{"compound": "tetragonal HfNbO4", "space_group": "P-4m2, #115", "method": "PET-OMat-S (machine-learned potential)", "elastic tensor component C44 [GPa]": 32.59, "VRH Poisson's ratio": 0.309, "polycrystalline P-wave velocity [km/s]": 5.502, "polycrystalline transverse sound velocity [km/s]": 2.890, "Debye temperature Θ_D from the average sound velocity [K]": 431.1}
{"compound": "rhombohedral Cd2SnGeO6", "space_group": "R3, #146", "method": "MACE-MPA-0 (machine-learned potential)", "elastic tensor component C44 [GPa]": 70.17, "VRH Poisson's ratio": 0.290, "polycrystalline P-wave velocity [km/s]": 5.904, "polycrystalline transverse sound velocity [km/s]": 3.210, "Debye temperature Θ_D from the average sound velocity [K]": 468.8}
{"compound": "tetragonal CuLi2F3", "space_group": "I4/mmm, #139", "method": "PET-MAD-S 1.6 (machine-learned potential)", "remark": "doubtful: it relaxed to a cell whose proportions differ from the given one's by over 8%", "elastic tensor component C44 [GPa]": 21.06}
{"compound": "trigonal Ni2HgSe3", "space_group": "P-3m1, #164", "method": "PET-OMat-S (machine-learned potential)", "elastic tensor component C44 [GPa]": 10.44, "VRH Poisson's ratio": 0.321, "polycrystalline P-wave velocity [km/s]": 2.924, "polycrystalline transverse sound velocity [km/s]": 1.501, "Debye temperature Θ_D from the average sound velocity [K]": 184.9}
{"compound": "wurtzite InAs", "space_group": "P63mc", "method": "DFT-PBEsol", "remark": "doubtful", "elastic tensor component C44 [GPa]": 20.63, "VRH Poisson's ratio": 0.310, "hardness (Vickers, empirical estimate) [GPa]": 3.640, "polycrystalline P-wave velocity [km/s]": 3.962, "polycrystalline transverse sound velocity [km/s]": 2.079, "Debye temperature Θ_D from the average sound velocity [K]": 227.3, "observed": "InAs (F-43m): Poisson's ratio = 0.3, nanoindentation hardness = 5 GPa, longitudinal speed of sound = 4.28 km/s, transverse speed of sound = 2.35 km/s; InAs (zincblende, F-43m): Debye temperature = 251 K (0 K, from elastic constants)"}
{"compound": "hexagonal TaTiN2", "space_group": "P-6, #174", "method": "PET-OMat-S (machine-learned potential)", "elastic tensor component C44 [GPa]": 149.9}
{"compound": "tetragonal MnFeNi6", "space_group": "P4/mmm, #123", "method": "PET-OMat-S (machine-learned potential)", "elastic tensor component C44 [GPa]": 134.3, "VRH Poisson's ratio": 0.269, "polycrystalline P-wave velocity [km/s]": 5.846, "polycrystalline transverse sound velocity [km/s]": 3.289, "Debye temperature Θ_D from the average sound velocity [K]": 487.6}
{"compound": "Mg3Sn3S5Se", "space_group": "P3m1", "method": "PET-OMAD-S (machine-learned potential)", "elastic tensor component C44 [GPa]": 46.39}
{"compound": "VWCN", "space_group": "P3m1", "method": "SevenNet-l3i5 (machine-learned potential)", "elastic tensor component C44 [GPa]": 130.6, "VRH Poisson's ratio": 0.276, "polycrystalline P-wave velocity [km/s]": 6.870, "polycrystalline transverse sound velocity [km/s]": 3.822, "Debye temperature Θ_D from the average sound velocity [K]": 593.5}
{"compound": "trigonal FeZn5Te6", "space_group": "P3m1, #156", "method": "PET-OMat-S (machine-learned potential)", "elastic tensor component C44 [GPa]": 14.88}
{"compound": "trigonal HgZn3S2Te2", "space_group": "P3m1, #156", "method": "Stillinger-Weber (force field)", "elastic tensor component C44 [GPa]": 23.58}
{"compound": "Mg2HfSiO6", "space_group": "R3", "method": "MACE-MPA-0 (machine-learned potential)", "elastic tensor component C44 [GPa]": 71.57, "VRH Poisson's ratio": 0.253, "polycrystalline P-wave velocity [km/s]": 6.831, "polycrystalline transverse sound velocity [km/s]": 3.928, "Debye temperature Θ_D from the average sound velocity [K]": 597.6}
{"compound": "tetragonal Mn2Fe2CoNi3", "space_group": "P4mm, #99", "method": "PET-OMat-S (machine-learned potential)", "elastic tensor component C44 [GPa]": 127.5, "VRH Poisson's ratio": 0.212, "polycrystalline P-wave velocity [km/s]": 5.214, "polycrystalline transverse sound velocity [km/s]": 3.153, "Debye temperature Θ_D from the average sound velocity [K]": 464.9}
{"compound": "GeMo3C3Sn", "space_group": "P3m1", "method": "PET-OMat-S (machine-learned potential)", "elastic tensor component C44 [GPa]": 14.50}
{"compound": "tetragonal HfGeO4", "space_group": "I41md, #109", "method": "MACE-MPA-0 (machine-learned potential)", "elastic tensor component C44 [GPa]": 104.7, "VRH Poisson's ratio": 0.286, "polycrystalline P-wave velocity [km/s]": 6.304, "polycrystalline transverse sound velocity [km/s]": 3.452, "Debye temperature Θ_D from the average sound velocity [K]": 511.9}
{"compound": "rhombohedral HfCrCN", "space_group": "R3m, #160", "method": "MACE-MPA-0 (machine-learned potential)", "elastic tensor component C44 [GPa]": 127.3, "VRH Poisson's ratio": 0.280, "polycrystalline P-wave velocity [km/s]": 6.108, "polycrystalline transverse sound velocity [km/s]": 3.374, "Debye temperature Θ_D from the average sound velocity [K]": 519.6}
{"compound": "tetragonal MnFeP", "space_group": "P4/nmm, #129", "method": "PET-OMat-S (machine-learned potential)", "elastic tensor component C44 [GPa]": 83.46, "frequency of the highest optical mode at Γ in the computed cell [cm-1]": 437.7}
{"compound": "hexagonal B2NP", "space_group": "P-6m2, #187", "method": "DFT (LDA)", "remark": "doubtful", "elastic tensor component C44 [GPa]": 10.56, "VRH Poisson's ratio": 0.286}
{"compound": "rhombohedral Li2ScTiRh4", "space_group": "R-3m, #166", "method": "PET-OMat-S (machine-learned potential)", "elastic tensor component C44 [GPa]": 51.37}
{"compound": "PtAgSn2", "space_group": "P-3m1", "method": "PET-OMat-S (machine-learned potential)", "elastic tensor component C44 [GPa]": 26.82, "VRH Poisson's ratio": 0.370, "polycrystalline P-wave velocity [km/s]": 3.063, "polycrystalline transverse sound velocity [km/s]": 1.391, "Debye temperature Θ_D from the average sound velocity [K]": 165.0}
{"compound": "tetragonal SnPb2CGe2", "space_group": "I-4m2, #119", "method": "PET-OMAD-S (machine-learned potential)", "elastic tensor component C44 [GPa]": 24.93, "VRH Poisson's ratio": 0.322, "polycrystalline P-wave velocity [km/s]": 3.288, "polycrystalline transverse sound velocity [km/s]": 1.684, "Debye temperature Θ_D from the average sound velocity [K]": 189.9}
{"compound": "cubic perovskite KPbBr3", "space_group": "Pm-3m, #221", "method": "DFT-r2SCAN", "elastic tensor component C44 [GPa]": 3.36, "VRH Poisson's ratio": 0.330}
{"compound": "hexagonal BN", "space_group": "P-6m2, #187", "method": "GFN1-xTB (tight binding)", "elastic tensor component C44 [GPa]": 0.39}
{"compound": "Fe2Co3Pt3", "space_group": "P-4m2", "method": "PET-OMat-S (machine-learned potential)", "elastic tensor component C44 [GPa]": 147.4, "VRH Poisson's ratio": 0.103, "polycrystalline P-wave velocity [km/s]": 4.071, "polycrystalline transverse sound velocity [km/s]": 2.707, "Debye temperature Θ_D from the average sound velocity [K]": 378.2}